{"compound": "ThCs2Br5I", "space_group": "I4mm", "system": "uniaxially strained by -1.6% along [100]", "method": "PET-MAD-S 1.6 (machine-learned potential)", "remark": "without LO-TO splitting", "ω_max(Γ) [cm^-1]": 182}
{"compound": "rock salt indium mononitride", "space_group": "Fm-3m", "system": "sheared by +4.5% between the [110] and [001] axes", "method": "MACE-MPA-0 (machine-learned potential)", "remark": "without LO-TO splitting", "ω_max(Γ) [cm^-1]": 213, "measured": "InN (F-43m): highest zone-centre phonon = 457 cm⁻¹ (film, Raman scattering)"}
{"compound": "AuAgBa2O4", "space_group": "C2/m", "system": "sheared by +1.12% between the [100] and [001] axes", "method": "DFT (r2SCAN)", "strain energy per atom [meV/atom]": 0.242, "σ_shear [GPa]": 0.387}
{"compound": "AlZnSc2", "space_group": "P4/mmm", "system": "biaxial ε_∥ = +1%, (110) plane", "method": "WC", "calculated E_gap [eV]": 0.00}
{"compound": "Ga3In2NAs4", "space_group": "R3m", "system": "biaxial ε_∥ = +3%, (0001) plane", "method": "SOGGA", "strain energy per atom [meV/atom]": 16.94, "average in-plane stress (tensile positive) [GPa]": 3.970}
{"compound": "ScAlN2", "space_group": "R-3m", "system": "at 16 GPa", "method": "HSE06+BSE", "refractive index at 589 nm including excitonic effects": 2.834}
{"compound": "Al4GaN2P3", "space_group": "I-4m2", "system": "biaxial ε_∥ = -1.6%, (001) plane", "method": "DFT (PBEsol)", "lowest zone-center optical phonon frequency (negative if imaginary) [cm^-1]": 84.21}
{"compound": "Zn2KRbSb2", "space_group": "P-3m1", "method": "WC", "V/N [Å^3/atom]": 31.5}
{"compound": "CaSn3Te4", "space_group": "Pm-3m", "method": "DFT (PBEsol)", "remark": "doubtful", "energy relative to the composition-weighted average of SnTe and CaTe in their Fm-3m forms [meV/atom]": 14.55}
{"compound": "Te", "space_group": "P3121", "system": "at 1 GPa", "method": "DFT (LDA)", "lowest zone-center optical phonon frequency (negative if imaginary) [cm^-1]": 77.93}
{"compound": "SnCaKRbO4", "space_group": "P2/m", "method": "optB88-vdW", "formation enthalpy [eV per atom]": -2.22}
{"compound": "K2NiF4-type Rb2MgF4", "space_group": "I4/mmm", "system": "+1% uniaxial strain along [100]", "method": "hybrid DFT (HSE06)", "lowest zone-center optical phonon frequency (negative if imaginary) [cm^-1]": 79.30}
{"compound": "CoNi2Ga", "space_group": "P4/mmm", "method": "r2SCAN+SOC", "magnetic moment per atom [μB/atom]": 0.54}
{"compound": "MgZn4O5", "space_group": "I-4m2", "method": "N12-SX", "calculated minimum direct band gap [eV]": 2.938, "measured": "Zn0.8Mg0.2O (alloy, Fm-3m): smallest direct gap = 4.73 eV (film, abstract says band gap)"}
{"compound": "BClBrI", "space_group": "P2_1/m", "method": "PET-MAD-S 1.6+D3(BJ) (machine-learned potential)", "lowest zone-center optical phonon frequency (negative if imaginary) [cm^-1]": 17.22}
{"compound": "Sn3Pb3S4Se2", "space_group": "P3m1", "method": "mBEEF", "remark": "doubtful: it includes the strain energy of another functional's geometry", "formation enthalpy [eV per atom]": -0.42}
{"compound": "NiPtCoMn", "space_group": "Pmmm", "system": "biaxial ε_∥ = +1.5%, (001) plane", "method": "DFT (r2SCAN)", "near-Fermi-level density of states (DOS, window half-width ≈ 0.2 eV) [states/eV per atom]": 0.513, "Fermi velocity averaged over the Fermi surface [10⁵ m/s]": 5.156, "spin polarization ratio near the Fermi energy [%]": -31.88, "maximum local spin moment [μ_B]": 3.874, "strain energy per atom [meV/atom]": 3.490, "average in-plane stress (tensile positive) [GPa]": 2.923}
{"compound": "LuBa2O3Br", "space_group": "P4/nmm", "method": "MACE-MPA-0+D3(BJ) (machine-learned potential)", "lowest zone-center optical phonon frequency (negative if imaginary) [cm^-1]": 28.30}
{"compound": "hexagonal molybdenum monophosphide", "system": "biaxial ε_∥ = +1%, (11-20) plane", "method": "DFT (r2SCAN)", "remark": "without LO-TO splitting", "ω_max(Γ) [cm^-1]": 402, "measured": "unstrained MoP (P-6m2): highest zone-centre phonon = 409 cm⁻¹ (single crystal, Raman at room temperature)"}
{"compound": "zinc blende boron monophosphide", "space_group": "F-43m", "system": "uniaxially strained by +1% along [110]", "method": "DFT (PBEsol)", "static ε_r": 9.5, "measured": "unstrained BP (zincblende, F-43m): static permittivity = 11 (300 K)"}
{"compound": "Zn3CdSe3Te", "space_group": "Pmm2", "method": "DFT (PBEsol)", "incompressibility [GPa]": 57}
{"compound": "NiCoCa2N2", "space_group": "Pmmm", "method": "hybrid DFT (HSE06)", "V/N [Å^3/atom]": 14.5}
{"compound": "Pb2OSe", "space_group": "I-42d", "method": "DFT (r2SCAN)", "effective mass of electrons [m_0]": 0.36}
{"compound": "NaDyS2", "space_group": "R-3m", "system": "-1% biaxial strain in the (11-20) plane", "method": "r2SCAN+SOC", "magnetic moment per atom [μB/atom]": 1.24}